| compound | space group | system | functional | remark | result | observed |
|---|---|---|---|---|---|---|
| SrCaNCl | #160 | - | HSE12s | - | calculated lowest direct bandgap 3.219 eV | - |
| NiGaSn | F-43m | - | r²SCAN | - | single-crystal elastic constant C44 45.11 GPa; Poisson's ratio νH in the Hill approximation 0.317; longitudinal wave velocity of the polycrystalline aggregate 4.568 km s⁻¹; transverse wave speed cT in a polycrystalline solid 2.366 km s⁻¹; Debye temperature from elastic constants 305.3 K | - |
| Fe4Al3 intermetallic | #139 | - | PBEsol | - | magnetic moment per atom 1.07 μ_B/atom | - |
| GaIn3As4 | P2/m | - | HSE06 | - | calculated energy gap 0.00 eV | GaIn3As4 (alloy, F-43m): band gap = 0.57 eV (13 K, photoluminescence) |
| TiHg intermetallic | #129 | - | optB88-vdW | doubtful | average DOS within approximately ±0.2 eV of the Fermi level 0.851 states/eV per atom; avg. Fermi velocity vF 3.232 10⁵ m/s | - |
| Ti3ZrC4 | P-6m2 | - | r²SCAN | - | ρ 5.428 g/cc; mean nearest-neighbor separation 2.180 Å; length of lattice vector a 3.212 Å; c lattice constant 9.687 Å; average Ti-site bond length (6 nearest neighbors) 2.177 Å | - |
| NaAuBaTeSe | #3 | -2.4% uniaxial strain along [010], other dimensions held | PBEsol | - | E_strained − E_unstrained 2.234 meV atom⁻¹; longitudinal stress in uniaxial tension (+) or compression (−) -0.954 GPa | - |
| Fe2Pd3Au intermetallic | #123 | - | PBEsol | - | volume 14.1 Å3/atom | - |
| Hg2STe | #115 | +3% biaxial strain in the (001) plane | PBEsol+D3(BJ) | - | calculated energy gap 0.00 eV | - |
| Ba4Zn | I4/m | - | HSE06 | without LO-TO splitting | ω_max(Γ) 93 cm⁻¹ | - |
| AgRhTe2 | R-3m | - | r²SCAN | - | E_f -0.24 eV/atom | - |
| Rb2ICl | #38 | - | PBEsol+D3(BJ) | - | calculated energy gap 3.75 eV | - |
| CoNiAgIr intermetallic | #25 | -0.5% uniaxial strain along [010] | PBEsol | - | lowest optical phonon frequency at Γ (imaginary shown as negative) 102.0 cm⁻¹ | - |
| Cd6ZnTe7 | R3m | - | PBEsol | - | compression modulus 42 GPa | - |
| Ga3AlN4 | P3m1 | - | LDA | - | calculated energy gap 2.52 eV | Ga3AlN4 (alloy, P63mc): band gap = 3.95 eV (film, 106 nm, 300 K, spectroscopic ellipsometry) |
| YHfSb | I4/mmm | - | r²SCAN | - | volume 25.0 Å3/atom | - |
| Mo3Pd intermetallic | #223 | - | rSCAN | - | average DOS within approximately ±0.2 eV of the Fermi level 0.965 states/eV per atom | - |
| Sc3Y2N5 (scandium yttrium nitride) | #71 | - | PET-OMAD-S (machine-learned potential) | - | compression modulus 181 GPa | - |
| BaAlGaSe4 (barium aluminum gallium selenide) | #40 | +3% uniaxial strain along [001], other dimensions held | HSE06 | - | calculated lowest direct bandgap 3.490 eV | - |
| SiGe4C | #119 | at 3 GPa | HISS | doubtful | calculated lowest direct bandgap 0.403 eV | - |
| NaLi3Be2Te2S2 | #8 | - | optPBE-vdW | doubtful: the cell and its end members may not have kept one structure | ΔH_mix relative to NaLi3Be2S4 (Cm) and NaLi3Be2Te4 (Cm) 20.09 meV atom⁻¹ | - |
| NbTi3C2Si2 | Pmm2 | - | HSE06 | - | E_f -0.33 eV/atom | - |
| InGa3AsSb3 | #160 | -3% biaxial strain in the (0001) plane | HSE06 | - | calculated energy gap 0.00 eV | - |
| In2ZrH6 | P-3m1 | - | r2SCAN+rVV10 | - | E_f 0.19 eV/atom | - |
| Ir5GaAl4 | P4/mmm | - | BEEF-vdW | - | E_f -0.83 eV/atom | - |
| Nb3Au intermetallic | #223 | +0.5% biaxial strain in the (110) plane | PET-MAD-S 1.6 (machine-learned potential) | - | lowest optical phonon frequency at Γ (imaginary shown as negative) 44.02 cm⁻¹ | - |
| HfZrTa2Ge2 (hafnium zirconium tantalum germanide) | #107 | - | PET-OMAD-S (machine-learned potential) | - | Hill shear modulus 44.08 GPa; VRH Young's modulus 120.2 GPa; single-crystal elastic constant C11 173.0 GPa; single-crystal elastic constant C12 163.9 GPa; single-crystal elastic constant C13 93.74 GPa; single-crystal elastic constant C33 277.1 GPa | - |
| Al3AsSb2 | #156 | - | BLYP | - | volume 29.7 Å3/atom | - |
| Ti4N5 | I4/m | - | PBEsol | - | E_f -1.66 eV/atom | - |
| SrMg2Rh | R3m | - | v2-sregTM | - | calculated energy gap 0.00 eV | - |
| Al4NP2Sb | #115 | -0.8% biaxial strain in the (110) plane | PBEsol | without LO-TO splitting | ω_max(Γ) 474 cm⁻¹ | - |
| WAu intermetallic | #67 | on the lattice of NbAu | PET-MAD-S 1.6 (machine-learned potential) | - | lowest optical phonon frequency at Γ (imaginary shown as negative) -60.01 cm⁻¹ | - |